Simulation summary

Calculations on HgMg<sub>5</sub>S<sub>4</sub>Se<sub>2</sub> (P3m1) ((11-20) biaxial strain, ε<sub>∥</sub> = -4.5%, ε<sub>⊥</sub> = 0) with hybrid DFT (HSE06) yield an onset of strong absorption (10 per μm) of 4.545 eV, a reflectance at 589 nm of 14.29 %, a refractive index at 589 nm of 2.215, an extinction coefficient at 589 nm of 0.000, a refractive index at 193 nm of 2.857 and an extinction coefficient at 193 nm of 0.746.
Calculations on CaPbF6 (R-3) with DFT (PBEsol) yield an energy of formation of -2.58 eV/atom.
With DFT (PBEsol), we obtain for SrB2PbO6 (R-3) (+3% biaxial strain in the (0001) plane, other dimensions held) an energy relative to the unstrained cell of 17.35 meV/atom and a mean in-plane stress, positive in tension of 7.231 GPa.
Calculations on Cd3PbTe4 (Pm-3m) with DFT (PBEsol) yield a density of states within about 0.2 eV of the Fermi level of 0.276 states/eV per atom, a shear modulus (Hill average) of 23.82 GPa, a Young's modulus (Hill average) of 62.07 GPa, an elastic constant C11 of 101.7 GPa, an elastic constant C12 of 28.00 GPa and an elastic constant C44 of 17.66 GPa.
With r2SCANh, we obtain for CaGa2S4 (I4/m) a calculated band gap of 4.09 eV. When CaGa2S4 (orthorhombic, Fddd) is measured, the band gap is 4.2 eV.
With DFT-LDA, we obtain for 2H-CdI<sub>2</sub> a volume of 33.3 Å³/atom. Experiment gives CdI2 (P3m1) a volume of 35.48 Å³/atom (diffraction).
Calculations on AlPd<sub>6</sub>Ta (P4/mmm) (uniaxial strain ε = +2% along [001]) with SG4 yield a volume of 14.7 Å³/atom.
With rVV10, we obtain for C<sub>4</sub>H<sub>9</sub>N<sub>5</sub> (C2/c) (-1% equibiaxial strain in (001)) an energy relative to the unstrained cell of 0.204 meV/atom and a mean in-plane stress, positive in tension of -0.406 GPa.
Calculations on Ba<sub>2</sub>H<sub>2</sub>Se (I4/mmm) (uniaxial strain ε = +0.8% along [100]) with DFT (PBEsol) yield a mean electron mass of 0.45 m_e.
With LAK, we obtain for KSbSe<sub>2</sub> (P4/mbm) a volume of 30.9 Å³/atom. Measurements on KSbSe2 (P-1) find a volume of 30.48 Å³/atom (diffraction).
Calculations on In<sub>2</sub>Pd (I4/mcm) with hybrid DFT (HSE06) yield a lowest optical phonon at the zone centre (negative if imaginary) of 77.41 cm⁻¹.
Calculations on Ir<sub>5</sub>Ni<sub>4</sub> (I4/mmm) (using the Co<sub>5</sub>Ni<sub>4</sub> cell parameters) with DFT (r2SCAN) yield a density of states within about 0.2 eV of the Fermi level of 1.310 states/eV per atom.
Calculations on AgAu<sub>3</sub>Ni<sub>8</sub> (P-6m2) with DFT (PBEsol) yield a density of 12.60 g/cm³, a mean distance to the nearest neighbour of 2.456 Å, a lattice constant a of 4.218 Å, a lattice constant c of 9.995 Å and a mean distance from the Au site to its 11 nearest neighbours of 2.612 Å.
Calculations on Pb3Au2Zn2P4 (P-3m1) with DFT-LDA yield a density of states within about 0.4 eV of the Fermi level of 0.210 states/eV per atom.
With evGW0@r2SCAN, we obtain for chalcopyrite As<sub>2</sub>SiZn (-1.2% equibiaxial strain in (110)) a calculated band gap of 1.64 eV. Experimentally, unstrained As2SiZn (chalcopyrite, I-42d) has a band gap of 1.7 eV (300 K, direct).
With MS-PBEl, we obtain for ScCuF6 (R-3m) (remark: doubtful) a hole mass (harmonic mean over directions) of 1.388 m_e.
Calculations on AgAuGa2Se4 (I-4) (+2.25% uniaxial strain along [100]) with SG4 yield a volume of 24.2 Å³/atom.
With DFT (PBEsol), we obtain for Hf2ReMn3 (R-3m) a volume of 14.5 Å³/atom.
Calculations on A15 AuTa<sub>3</sub> (Pm-3n) (uniaxial strain ε = -2.4% along [110]) with EAM (force field) yield a volume of 18.8 Å³/atom. Experiment gives unstrained AuTa3 (Pm-3n) a volume of 17.78 Å³/atom (diffraction).
With DFT (r2SCAN), we obtain for CdMgS<sub>4</sub>Zn<sub>2</sub> (R3m) (+0.75% equibiaxial strain in (0001)) a lattice constant a of 3.967 Å, a lattice constant c of 38.64 Å, a density of 3.744 g/cm³, a mean distance to the nearest neighbour of 2.381 Å, a shortest distance from Zn to its first shell of neighbours of 2.327 Å and a longest distance from Zn to its first shell of neighbours of 2.398 Å.
With SevenNet-l3i5 (machine-learned potential), we obtain for Br<sub>6</sub>CdCrK (P312) (-1% equibiaxial strain in (0001)) an energy relative to the unstrained cell of 0.790 meV/atom and a mean in-plane stress, positive in tension of -0.368 GPa.
With DFT (PBEsol), we obtain for IrAgPtNiAl4 (Pmmm) a density of states within about 0.2 eV of the Fermi level of 0.323 states/eV per atom, a shear modulus (Hill average) of 62.96 GPa, a Young's modulus (Hill average) of 168.5 GPa, a Poisson's ratio (Hill average) of 0.338, a longitudinal speed of sound in a polycrystal of 5.099 km/s and a transverse speed of sound in a polycrystal of 2.520 km/s.
With DFT (r2SCAN), we obtain for AuBiF<sub>6</sub> (Fm-3m) (remark: doubtful) a mean distance to the nearest neighbour of 2.145 Å and a mean distance from the Bi site to its 6 nearest neighbours of 2.192 Å.
With DFT (PBEsol), we obtain for Ge<sub>4</sub>NbTa<sub>2</sub>Ti<sub>3</sub> (Amm2) (+1% equibiaxial strain in (001)) a density of states within about 0.2 eV of the Fermi level of 0.364 states/eV per atom, an energy relative to the unstrained cell of 2.691 meV/atom and a mean in-plane stress, positive in tension of 3.024 GPa.
Calculations on Pd<sub>5</sub>Ti<sub>2</sub>Zr (I4/mmm) with r2SCAN+D3(BJ) yield an energy of formation of -0.66 eV/atom.
With HSEsol, we obtain for Bi-IV (Cmce) (-3% uniaxial strain along [010], other dimensions held) a calculated band gap of 0.00 eV. Experiment gives Bi (phase not stated) a band gap of 0.8 eV (monolayer, planar honeycomb bonded to SiC(0001), topologically nontrivial gap).
Calculations on ilmenite-type GeO<sub>3</sub>Zn (R-3) with DFT (r2SCAN) yield a hole mass (harmonic mean over directions) of 2.121 m_e.
Calculations on Co<sub>7</sub>Cr (P4/mmm) (-3% equibiaxial strain in (001)) with DFT (PBEsol) (remark: doubtful) yield a calculated band gap of 0.00 eV.
With mBJ, we obtain for FeLa<sub>2</sub>LiO<sub>6</sub> (R-3) (uniaxial strain ε = +1.5% along [0001]) (remark: not the ground state) a net moment of 0.30 μB/atom.
With mBJ, we obtain for Mo<sub>2</sub>ReTe<sub>8</sub>V (Imm2) a calculated band gap of 0.57 eV.
With DFT (r2SCAN), we obtain for C<sub>3</sub>InN<sub>6</sub>Y (Cm) a volume of 12.3 Å³/atom.
With LDA+U, we obtain for CKO<sub>5</sub>Pu (P6<sub>3</sub>/mmc) a net moment of 0.38 μB/atom.